[DFT-PBE] GdAu4Si2 [Cmmm]: ΔEf = -0.5 eV per atom
[DFT (r2SCAN)] Lu3Mg2ZnGa3 [Amm2]: density = 7.74 g/cc, energy above the convex hull of competing phases = 4 meV atom⁻¹, cohesive energy = 3.48 eV per atom, DOS(EF) = 0.12 per eV per atom
[an optimally tuned hybrid (PBE-based, with a spin-orbit correction)] Na1 O1 Rb1 [P4/nmm, tetragonal]: calculated difference between the minimum direct gap and the fundamental gap with the optimally tuned hybrid functional = 0.11 eV
[DFT (r2SCAN)] CsLi2CuF5 [C2/c]: ΔEf = -2.6 eV per atom
[hybrid DFT (HSE06)] F3 Na1 Pd1 [Pnma, orthorhombic]: total magnetic moment per atom = 0.0 Bohr magnetons per atom
[DFT (r2SCAN)] Ba2CuReO6 [Imm2]: calculated Eg^dir = 0.79 eV
[DFT (r2SCAN)] F3 Pb1 [P42/mcm, tetragonal]: Pb s character of the valence band edge = 37 %
[DFT (r2SCAN)] 4H hexagonal perovskite BaCrO3: ΔEf = -2.6 eV per atom
[DFT (r2SCAN)] silver perrhenate [I41/a, tetragonal]: high-frequency dielectric constant ε∞ (r2SCAN) = 4.27
[DFT (r2SCAN)] α-nickel(II) sulfide [P63/mmc, hexagonal]: ΔEf = -0.5 eV per atom; vs measured: formation enthalpy -92.8 kJ/mol (NiAs type, 298 K)
[HSEsol] beryllium phosphide [P42/nmc, tetragonal]: calculated Eg^dir = 1.28 eV, density = 2.28 g/cc, energy above the convex hull of competing phases = -87 meV atom⁻¹; vs measured: Be3P2 (α, Ia-3): density 2.25 g/cm³
[r2SCAN+rVV10] As2 Ba1 Mg4 Si1 [R-3m, rhombohedral]: ΔEf = -0.8 eV per atom
[hybrid DFT (HSE06)] Au1 Te3 Tl2 Y1 [P21/m, monoclinic]: calculated Eg^dir = 1.55 eV
[DFT (r2SCAN)] In1 O6 Ta1 Yb2 [P21/c, monoclinic]: total magnetic moment per atom = 0.0 Bohr magnetons per atom
[DD-r2SCANH] B3 F1 O4 [Pca21, orthorhombic]: DD-r2SCANH minimum direct gap minus fundamental gap = 0.16 eV
[PBEsol+DMFT at 600 K with a fixed double counting] Au1 Fe6 Ga1 [R-3m, rhombohedral], double counting: fixed, kelvin: 600: magnetic-ion share of the DMFT DOS at the gap edge where that share is smaller (0 if gapless or if a wide band sets the gap) = 0.0 %, DMFT average long-lived local moment per Fe atom = 2.1 μ_B
[DFT (r2SCAN)] Ba2 Pd3 Zn14 [R3m, rhombohedral]: calculated Eg = 0.0 eV
[r2SCAN+rVV10] K3 Nb1 Se4 [I-43m, cubic]: ΔEf = -1.3 eV per atom
[DFT-PBE] O4 U1 Y1 [R-3m, rhombohedral]: V/N = 13 Å3/atom
[DFT (r2SCAN)] As1 Mn1 Pb1 [P4/nmm, tetragonal]: largest local moment = 3.88 μ_B, net magnetization = 0.00 T, abs((N_↑ − N_↓)/(N_↑ + N_↓)) at EF = 0.0 %, E(lowest non-FM order) − E(FM) = -132.1 meV per magnetic atom
[r2SCAN+rVV10] Ge1 Na2 Se4 Zr1 [C2/c, monoclinic]: total magnetic moment per atom = 0.0 Bohr magnetons per atom
[hybrid DFT (HSE06)] CsSrF3 [P4/mbm]: calculated Eg = 8.4 eV
[DFT (r2SCAN)] Ag2 Ge2 Sr1 [I4/mmm, tetragonal]: V/N = 22 Å3/atom; vs measured: volume 21.49 Å³/atom (diffraction)
[DFT (r2SCAN)] B19 WIr [Pmma, orthorhombic]: total magnetic moment per atom = 0.0 Bohr magnetons per atom
[DFT-PBE] TaMnCo2As2 [P-4m2]: total magnetic moment per atom = 0.7 Bohr magnetons per atom
[r2SCAN+rVV10] I1 S4 Sb3 [P21/m, monoclinic]: density = 4.72 g/cc, energy above the convex hull of competing phases = 17 meV atom⁻¹, cohesive energy = 3.09 eV per atom
[r2SCAN+rVV10] Os1 P1 Ti1 [P-62m, hexagonal]: density = 10.84 g/cc, energy above the convex hull of competing phases = 18 meV atom⁻¹, cohesive energy = 6.61 eV per atom, DOS(EF) = 0.80 per eV per atom
[DFT (r2SCAN)] Ba3 C3 Ir1 N3 [P63/m, hexagonal]: density = 5.26 g/cc, cohesive energy = 5.83 eV per atom
[DFT-PBE] Ge3 U5 [P63/mcm, hexagonal]: total magnetic moment per atom = 0.5 Bohr magnetons per atom
[DFT (r2SCAN)] RbBaRuO4 [P4/nmm]: density = 5.94 g/cc, energy above the convex hull of competing phases = 7 meV atom⁻¹, cohesive energy = 4.80 eV per atom
[BEEF-vdW against the same mixture] Ca1 F6 Li1 Y1 [P3, trigonal], compare: mixture: BEEF-vdW decomposition energy ΔEd (compound minus competing-phase mixture) = 57 meV atom⁻¹
[DFT (r2SCAN)] Li2 O3 Tc1 [C2/c, monoclinic]: calculated Eg = 1.9 eV